First-principles data

| Formula | Symmetry | Case | lab value | Method | Cell volume per atom [Å³ per atom] |
|---|---|---|---|---|---|
| AgCNSe | Pnnm | under biaxial strain of +2.4% in the (010) plane | - | SevenNet-l3i5 (machine-learned potential) | 24.9 |
| CuIn2BiSe2 | I-4m2 | - | - | r2SCAN | 28.9 |
| LaAuCu2 | Cmcm | - | - | BLYP | 20.7 |
| Be₂Se₃Zn | Cc | - | - | r2SCAN | 18.9 |
| β-W-type InNb₃ | - | under biaxial strain of -2% in the (001) plane | unstrained InNb3 (Pm-3n): volume = 18.64 Å³/atom (diffraction) | MS0 | 18.1 |
| CuSiF6 | P-31c | - | - | SevenNet-0 (machine-learned potential) | 11.3 |
| Co₆Ge₆Hf | P6/mmm | under biaxial strain of -1.6% in the (101̄0) plane | - | r2SCAN | 12.6 |
| OZr₃ | P6₃22 | under biaxial strain of -0.5% in the (0001) plane | unstrained OZr3 (R-3c): volume = 17.83 Å³/atom (diffraction) | r2SCAN | 17.9 |
| CoPd₂Sc₄Zn | R3̄m | - | - | HSE06 | 17.5 |
| ordered HgS₀.₅Se₀.₂₅Te₀.₂₅ | P3m1 | - | - | Stillinger-Weber (force field) | 27.7 |
| C₂₀H₁₇N₃O₃ | P1 | at p = 2 GPa | C20H17N3O3 (P1) at ambient pressure: volume = 10.45 Å³/atom (293 K, diffraction) | HSE06+D3 | 8.7 |
| CCePRu₂ | Cmcm | under biaxial strain of +1.5% in the (001) plane | - | PET-OMat-S (machine-learned potential) | 15.4 |